## LiCuBr2, sheet, -1% uniaxial strain in its plane, at right angles to a shortest lattice vector
DFT (LDA) results
remark: doubtful: the reference from which the result counts may be unsound
electron affinity (EA): 3.20 eV

## CrPt2CoO4 (P-1), +2.4% biaxial strain in the (010) plane
DFT (LDA) results
D(E) averaged from about 0.4 eV below to about 0.4 eV above EF: 0.380 states/eV per atom
largest local spin magnetic moment μ_spin: 2.508 μB

## HfS₃ (P2₁/m), +4.5% biaxial strain in (001), no Poisson relaxation
PBE+D3(BJ) results
remark: without LO-TO splitting
highest-frequency Γ mode without LO–TO splitting: 517 cm^-1
expt.: unstrained HfS3 (P21/m): highest zone-centre phonon 524 cm⁻¹ (298 K, Ag mode, Raman)

## LiAlTi₂O₆ (Pmm2)
MACE-MPA-0 (machine-learned potential) results
remark: doubtful: it relaxed to a cell whose proportions differ from the given one's by over 8%
volume per atom: 14.0 Å^3/atom

## TiNBr, sheet
DFT-PBE results
min. optical phonon freq. at Γ (imag. as negative): 59.58 cm^-1

## ZrNbN₂ (P6̄m2), under biaxial strain of -3% in the (0001) plane
DFT-PBE results
remark: without LO-TO splitting
highest-frequency Γ mode without LO–TO splitting: 652 cm^-1

## V₂Ti₂CN (Pm)
MACE-MPA-0 (machine-learned potential) results
min. optical phonon freq. at Γ (imag. as negative): 82.08 cm^-1

## ZrCl₄ (P2/c), 1.5 GPa
r2SCAN+D3(BJ) results
cell length a: 6.127 Å
lattice constant b: 7.109 Å
c-axis lattice parameter: 6.113 Å
crystallographic density Dx: 3.082 g/cm³
average nearest-neighbor distance ⟨dNN⟩: 2.385 Å
minimum first-shell distance around Zr: 2.316 Å
expt.: ZrCl4 (P2/c): a = 6.361, b = 7.407, c = 6.256 Å (X-ray diffraction, on the paper's own axes); ZrCl4 (monoclinic, P2/c) at ambient pressure: density 2.8 g/cm³

## BaSnCO (P3m1), cell parameters taken from PbSnCO
rev-vdW-DF2 results
directionally averaged hole effective mass (harmonic mean): 1.476 m0

## SnGe₆C (P3m1), [0001] axis strained uniaxially by +2%
MS2 results
D(E) averaged from about 0.2 eV below to about 0.2 eV above EF: 0.051 states/eV per atom

## Ga₂TeSe, isolated sheet, +3% in-plane biaxial strain
DFT-PBEsol results
min. optical phonon freq. at Γ (imag. as negative): 47.70 cm^-1

## IrCu (Cmmm)
DFT-PBEsol results
volume per atom: 13.2 Å^3/atom

## Na₂TaNbO₆ (R3), under biaxial strain of +1% in the (0001) plane
DFT-PBE results
remark: doubtful
directionally averaged hole effective mass (harmonic mean): 2.771 m0

## AgCuAl₂ (P2/m), under biaxial strain of +2.4% in the (001) plane
PET-OMAD-S (machine-learned potential) results
strain energy: 7.993 meV/atom
half-trace of the in-plane stress tensor (compression negative): 3.338 GPa

## FeCoMnNi (Pmmm), [100] axis strained uniaxially by +1%
DFT-PBE results
net magnetization: 1.06 μB/atom
expt.: unstrained FeCoMnNi (fcc, Fm-3m): saturation moment per atom 0.19 μB (as-cast, not at 0 K)

## CeOTe (P3m1), under biaxial strain of -1.6% in the (112̄0) plane
DFT (LDA) results
net magnetization: 0.01 μB/atom

## Cd₄SeSTe₂ (P2/m)
DFT-r2SCAN results
remark: doubtful: it includes the strain energy of another functional's geometry
enthalpy of formation: -0.50 eV per atom

## Hf₃P₂Se₂S (Amm2), 1.5 GPa
DFT-PBE results
D(E) averaged from about 0.2 eV below to about 0.2 eV above EF: 0.162 states/eV per atom

## Mg₃Zn₂S₅ (I4/mmm)
DFT (LDA) results
theoretical bandgap energy: 0.62 eV

## Li₂CrCoP₂ (P4̄m2)
WC results
volume per atom: 13.6 Å^3/atom

## TmMn₉Ag₂ (P6₃/mmc)
DFT-PBE results
enthalpy of formation: 0.21 eV per atom

## rhombohedral Al4C3 (R-3m), -0.8% biaxial strain in the (0001) plane
PBE+D3 results
volume per atom: 11.2 Å^3/atom
expt.: unstrained Al4C3 (R-3m): volume 11.42 Å³/atom (diffraction)

## AgAlCl₄ (P4̄2c)
PBE+D3 results
directionally averaged hole effective mass (harmonic mean): 1.652 m0

## SiC (R3̄m)
vdW-DF-C09 results
volume per atom: 11.0 Å^3/atom
expt.: SiC (R3m): volume 10.33 Å³/atom (diffraction)